compound & space group & case & measured & theory & remark & result \\
\hline
thallium monochloride & No. 63 & +1% (100) biaxial strain & unstrained TlCl (Pm-3m): electron mass 0.56 m_e (polaron mass, low temperature, cyclotron resonance) & GLLB-SC & doubtful & electron band mass 0.34 m_e \\
Nb-W compound NbW3 & No. 166 & - & - & PET-OMAD-S (machine-learned potential) & - & volume per atom 16.6 Å^3/atom \\
potassium silver chromium fluoride K2AgCrF6 & No. 225 & - & - & PBE+U & - & ΔEf -2.74 eV/atom \\
h-scandium(III) nitride & No. 194 & - & ScN (Fm-3m): band gap 0.9 eV & B3LYP & - & computed band-gap energy 1.93 eV \\
InScPI & No. 99 & at a pressure of 4.5 GPa & - & LDA (VWN) & - & density of states within about 0.2 eV of the Fermi energy 0.379 states/eV per atom; mean Fermi velocity ⟨vF⟩ 4.208 10⁵ m/s \\
tungsten zirconium silicide WZrSi2 & No. 26 & in the WTiSi2 lattice & - & PBEsol & - & density of states within about 0.2 eV of the Fermi energy 0.581 states/eV per atom \\
manganese iron antimonide MnFeSb & No. 129 & - & - & PET-OMat-S (machine-learned potential) & - & Voigt–Reuss–Hill shear modulus 35.43 GPa; aggregate Young's modulus Y (VRH) 93.53 GPa; elastic constant C11 146.8 GPa; elastic constant C12 40.29 GPa; elastic constant C13 64.09 GPa; elastic constant C33 152.3 GPa \\
W-Cu compound WCu & No. 166 & - & - & SevenNet-0 (machine-learned potential) & - & volume per atom 14.7 Å^3/atom \\
gallium scandium nitride GaSc5N6 & No. 187 & - & - & PET-MAD-S 1.6 (machine-learned potential) & without LO-TO splitting & top zone-centre optical mode 685 cm-1 \\
ZrNBr & Pmmn & - & - & PBE+D3(BJ) & - & wavenumber of the lowest-lying optical phonon at the Brillouin zone centre (negative if imaginary) 53.91 cm-1; ⟨ε∞⟩ 5.793; long-wavelength index of refraction (isotropic average) 2.407 \\
MgZn2O3 & Cm & - & MgZn2O3 (alloy, P63mc): band gap 3.99 eV (film, optical transmission) & PBE0@PBE & - & computed band-gap energy 3.88 eV \\
WMo2 & P-3m1 & -2.4% uniaxial strain along [0001] & - & PBEsol & - & lattice parameter a 4.473 Å; c lattice constant 2.655 Å; D_calc 13.56 g cm⁻³; mean NN distance 2.655 Å; shortest W nearest-neighbour distance 2.655 Å; d_max from W to its first coordination shell 2.732 Å \\
CrGaS2Br2 & - & 2D sheet & - & HSE06 & - & computed band-gap energy 1.75 eV \\
zinc-blende GaSb & F-43m & - & bulk modulus 56 GPa (polycrystal, 298 K) & r2SCAN & - & B0 53 GPa \\
gallium aluminum nitride GaAl2N3 & No. 156 & ε_biax = +1.5% in the (10-10) plane, all other strains zero & GaAl2N3 (alloy, P63mc): band gap 4.87 eV (film, optical transmittance and reflectance) & GW (G0W0@PBE) & - & computed band-gap energy 4.08 eV \\
TaNbP2 & Pmc21 & - & - & PET-OMat-S (machine-learned potential) & without LO-TO splitting & top zone-centre optical mode 422 cm-1 \\
BaSrZr2O6 & Pmm2 & -0.75% biaxial strain in the (001) plane & - & r2SCAN & - & lattice strain perpendicular to the (001) planes 0.522 % \\
silicon(IV) oxide & No. 155 & - & SiO2 (amorphous): longitudinal speed of sound 5970 m/s (fused silica), transverse speed of sound 3.76 km/s, Debye temperature 495 K (from elastic constants); SiO2 (amorphous, vitreous): Poisson's ratio 0.17 (298 K) & PET-OMat-S (machine-learned potential) & - & elastic constant C44 41.36 GPa; VRH Poisson's ratio 0.313; isotropic aggregate VP 7.080 km s⁻¹; transverse sound velocity vt of the polycrystalline aggregate 3.695 km s⁻¹; θD from elastic constants 484.4 K \\
calcium magnesium copper sulfide CaMgCuS3 & No. 174 & +1% uniaxial deformation along [0001] & - & MACE-MPA-0 (machine-learned potential) & - & volume per atom 21.2 Å^3/atom \\
Cd4TeSe2S & No. 111 & - & - & PBEsol & - & ΔEf -0.51 eV/atom \\
Al2PAs & R3m & - & - & PET-OMat-S (machine-learned potential) & - & B0 74 GPa \\
CsCl-type nickel monoaluminide & - & - & - & PBEsol & without LO-TO splitting & top zone-centre optical mode 303 cm-1 \\
BiSbSeTe2 & - & 2D sheet, +4.5% in-plane uniaxial strain perpendicular to the shortest lattice vector, other dimensions fixed & - & GLLB-SC & - & electron band mass 0.11 m_e \\
W4S3Se5 & Cm & Cm order with 45% unlike pairs & - & PBE+D3(BJ) & - & energy relative to the Cm ordering with 50% unlike pairs 1.213 meV atom⁻¹ \\
Ti5C2N3 & No. 139 & - & - & PBEsol & - & density of states within about 0.2 eV of the Fermi energy 0.333 states/eV per atom \\
diaspore-type HGaO2 & - & -0.75% uniaxial deformation along [010] & - & PBEsol & doubtful & orientationally averaged effective hole mass (harmonic average) 1.573 m_e \\
ordered Si0.5Ge0.5 & No. 51 & - & - & HSEsol & - & computed smallest valence-to-conduction band gap at the same k-point 1.115 eV \\
ordered In0.75Ga0.25Se & No. 156 & ε_biax = +1% in the (0001) plane, all other strains zero & - & rev-vdW-DF2 & - & mean NN distance 2.637 Å; shortest In nearest-neighbour distance 2.643 Å; d_max from In to its first coordination shell 2.807 Å \\
Zr3Si3N8 & No. 146 & - & - & PET-OMAD-S (machine-learned potential) & without LO-TO splitting & top zone-centre optical mode 887 cm-1 \\
KS4Cl & F-43m & at 4.5 GPa & - & PBE & - & volume per atom 29.1 Å^3/atom \\
IrCo2Pt & C2/m & -1% biaxial strain in the (001) plane & - & PBEsol & - & volume per atom 12.6 Å^3/atom \\
iron metagermanate clinopyroxene & No. 15 & - & - & PBE+U & - & magnetic moment per atom 0.00 μB/atom \\